{"compound": "In3P2Sb", "space_group": "#119", "method": "PET-OMat-S (machine-learned potential)", "atomic volume [A^3/atom]": 29.6}
{"compound": "elemental sulfur (S)", "space_group": "#221", "method": "AM05", "atomic volume [A^3/atom]": 16.4, "experiment": "S (Fddd): volume 25.76 Å³/atom (298 K, diffraction)"}
{"compound": "SnSi2Ge3", "space_group": "#156", "method": "r²SCAN", "atomic volume [A^3/atom]": 23.7}
{"compound": "GaP", "space_group": "R-3m", "method": "GGA-PBE", "atomic volume [A^3/atom]": 21.0, "experiment": "GaP (F-43m): volume 20.24 Å³/atom (diffraction)"}
{"compound": "HfSSe", "space_group": "#156", "method": "r2SCAN+rVV10", "atomic volume [A^3/atom]": 23.7}
{"compound": "Mg6SiSn2", "space_group": "Immm", "method": "GGA-PBEsol", "atomic volume [A^3/atom]": 24.0}
{"compound": "SnSiO4", "space_group": "Cmmm", "method": "r²SCAN", "atomic volume [A^3/atom]": 9.9}
{"compound": "InI", "space_group": "Cmcm", "method": "PET-OMAD-S (machine-learned potential)", "atomic volume [A^3/atom]": 34.5, "experiment": "volume 37.20 Å³/atom (diffraction)"}
{"compound": "Mg2SO", "space_group": "#123", "method": "PET-OMat-S (machine-learned potential)", "atomic volume [A^3/atom]": 14.1}
{"compound": "MgCdZnO3", "space_group": "#8", "method": "MACE-MPA-0 (machine-learned potential)", "atomic volume [A^3/atom]": 13.8}
{"compound": "Al2CS", "space_group": "R3m", "method": "GGA-PBEsol", "atomic volume [A^3/atom]": 15.8}
{"compound": "ferroelectric orthorhombic hafnium(IV) oxide", "method": "GGA-PBE", "atomic volume [A^3/atom]": 11.4, "experiment": "HfO2 (P21/c): volume 11.53 Å³/atom (diffraction)"}
{"compound": "A15 trivanadium silicide", "space_group": "#223", "method": "SevenNet-0 (machine-learned potential)", "atomic volume [A^3/atom]": 13.0, "experiment": "volume 13.15 Å³/atom (diffraction)"}
{"compound": "disilicon dinitride oxide (Si2N2O)", "space_group": "#36", "method": "MACE-MPA-0 (machine-learned potential)", "atomic volume [A^3/atom]": 12.2, "experiment": "volume 11.82 Å³/atom (diffraction)"}
{"compound": "aluminum orthoarsenate (AlAsO4)", "space_group": "#152", "method": "GGA-PBE", "atomic volume [A^3/atom]": 14.6, "experiment": "volume 13.68 Å³/atom (diffraction)"}
{"compound": "CoNi3B2", "space_group": "#42", "method": "PET-OMat-S (machine-learned potential)", "atomic volume [A^3/atom]": 8.7}